DFT results

Within r²SCAN, Li3Zn2F7 in Cmc21 is found to have a formation enthalpy of -2.85 eV/atom.
Within r²SCAN+rVV10, Ba2Pd2Sn in Immm is found to have a formation enthalpy of -0.71 eV/atom.
Nb4CoGe in P4/mcc was studied in GGA-PBEsol, where its formation enthalpy equals -0.31 eV/atom.
Sb4TeSe2 in R-3m was studied in r²SCAN+D4, where its formation enthalpy equals -0.13 eV/atom.
Sr2Ga3Si in P-6m2 was studied in r²SCAN, where its formation enthalpy equals -0.57 eV/atom.
Within r²SCAN, orthorhombic palladium monogermanide is found to have a formation enthalpy of -0.42 eV/atom.
Y3NbO7 in C2221 was studied in r²SCAN, where its formation enthalpy equals -3.64 eV/atom.
zinc aluminate in R-3 was studied in r²SCAN0, where its formation enthalpy equals -2.91 eV/atom. Experiment gives ZnAl2O4 (cubic, Fd-3m) a formation enthalpy of -2067 kJ/mol, or -3.06 eV/atom.
Within r²SCAN+rVV10, SrTiN2 in P4/nmm is found to have a formation enthalpy of -1.67 eV/atom.
Within r²SCAN, tetragonal Na2ZnSnS4 is found to have a formation enthalpy of -1.00 eV/atom.
La2Pt3P in R-3m was studied in r²SCAN, where its formation enthalpy equals -1.05 eV/atom.
alpha-cadmium indium selenide was studied in r²SCAN+rVV10, where its formation enthalpy equals -0.71 eV/atom.
Within r²SCAN, brownmillerite Sr2MnGaO5 is found to have a formation enthalpy of -2.62 eV/atom.
Within HSE, YSc(BO3)2 in R-3 is found to have a formation enthalpy of -3.21 eV/atom.
B20 RhGe in P213 was studied in r²SCAN, where its formation enthalpy equals -0.49 eV/atom. In the lab, RhGe (Pnma) shows a formation enthalpy of -113.8 kJ/mol (direct synthesis calorimetry).
Within r²SCAN, Sc2OSe2 in Pnma is found to have a formation enthalpy of -2.54 eV/atom.
Within vdW-DF3-opt2, 1T'-tantalum(IV) telluride is found to have a formation enthalpy of -0.35 eV/atom.
Li2Tl in Cmcm was studied in r²SCAN, where its formation enthalpy equals -0.28 eV/atom.
YFeCo3B in P6/mmm was studied in r²SCAN, where its formation enthalpy equals -0.25 eV/atom.
Within r²SCAN, Hg2ZnSe3 in Imm2 is found to have a formation enthalpy of -0.44 eV/atom.
ZnMnTe2 in P-4m2 was studied in r²SCAN+rVV10, where its formation enthalpy equals -0.53 eV/atom.
TiIr3Al2 in C2/m was studied in r²SCAN, where its formation enthalpy equals -1.04 eV/atom.
Within HSE, KVO2(SO4)·H2O in P21/c is found to have a formation enthalpy of -1.73 eV/atom.
Within r²SCAN, MgTaIr2 in I4/mmm is found to have a formation enthalpy of -0.68 eV/atom.